DFT results

Task: estimate the DFT-PBE result for YFeNi4Se8 (F-43m, #216).
Answer: net magnetization 0.05 μB per atom

Q: What does revPBE give for Y2InBN4 (Cm)?
A: The effective mass of electrons is 0.40 m_0.

Q: What does MACE-MPA-0 (machine-learned potential) give for NiCu3As2 (P-4m2) (remark: without LO-TO splitting)?
A: The highest phonon wavenumber at q = 0 (without LO–TO splitting) is 201 cm^-1.

Task: estimate the DFT-PBEsol result for NbC (P-6m2, #187).
Answer: DOS near EF (about ±0.2 eV) 0.806 states/eV per atom, ⟨vF⟩ 3.708 10⁵ m/s, GH 105.3 GPa, polycrystalline Young's modulus (Hill) 281.6 GPa, C11 477.2 GPa and C12 178.7 GPa
Measurements on NbC (Fm-3m) find a shear modulus of 182 GPa and a Young's modulus of 580 GPa.

Q: What does PBEsol+SOC give for cubic GeTe (Fm-3m, #225)?
A: The mean atomic volume is 25.8 Å³ per atom.
Measurements on it find a volume of 27.27 Å³/atom (diffraction).

Q: What does DFT-PBE give for a sheet of GaSbBr6 (+6% biaxial strain in its plane)?
A: The mean nearest-neighbour (NN) spacing is 2.648 Å, the z_max − z_min of the atomic positions is 3.001 Å, the shortest Br nearest-neighbour distance is 2.613 Å and the longest Br–neighbour distance in the first coordination sphere is 2.896 Å.

Task: estimate the GFN1-xTB (tight binding) result for In2GaAl2P5 (Cm, #8) (+2.25% (100) biaxial strain).
Answer: energy difference ΔE with respect to the unstrained lattice 8.976 meV/atom and mean in-plane normal stress in the tension-positive convention 2.682 GPa

Q: What does DFT-PBE give for Li16Nb2N8O (R-3) (+0.8% biaxial strain in the (0001) plane) (remark: doubtful)?
A: The directional harmonic mean hole mass ⟨1/mh*⟩⁻¹ is 2.683 m_0.

Task: estimate the DFT-PBE result for SnGe (Fmmm).
Answer: DOS near EF (about ±0.2 eV) 0.402 states/eV per atom

Task: estimate the DFT (LDA) result for ZrPt2Se6 (P-3m1, #164) (-1% [1-100] uniaxial strain).
Answer: calculated E_gap 0.00 eV

Q: What does SevenNet-0 (machine-learned potential) give for fluorite-type SnO2 (Fm-3m)?
A: The GH is 58.56 GPa, the polycrystalline Young's modulus (Hill) is 159.6 GPa, the C11 is 435.6 GPa, the C12 is 72.61 GPa, the C44 is 20.72 GPa and the isotropic Poisson ratio (VRH) is 0.363.
When SnO2 (P42/mnm) is measured, the shear modulus is 101.7 GPa, the Young's modulus is 230 GPa (typical, dense ceramic) and the Poisson's ratio is 0.29 (298 K).

Task: estimate the DFT-PBEsol result for alpha-B6O (+1.6% [1-100] uniaxial strain).
Answer: effective mass of electrons 0.34 m_0

Q: What does DFT-PBE give for AgAl3 (Pm-3m, #221)?
A: The mean atomic volume is 16.9 Å³ per atom.

Task: estimate the DFT-PBE result for Ag3Bi2SbS6 (P-3m1, #164) (remark: doubtful: the gap is so narrow that the bands may be inverted).
Answer: effective mass of electrons 0.23 m_0

Task: estimate the DFT (r2SCAN) result for calcite-type GaBO3 (R-3c).
Answer: mean atomic volume 8.6 Å³ per atom
Experiment gives it a volume of 8.53 Å³/atom (100 K, diffraction).

Q: What does GFN1-xTB (tight binding) give for NbW2MoS8 (P3m1, #156) ((0001) biaxial strain, ε∥ = -1.5%, ε⊥ = 0) (remark: doubtful: it relaxed to a cell whose proportions differ from the given one's by over 8%)?
A: The DOS near EF (about ±0.4 eV) is 0.263 states/eV per atom, the energy difference ΔE with respect to the unstrained lattice is 4.901 meV/atom and the mean in-plane normal stress in the tension-positive convention is -3.262 GPa.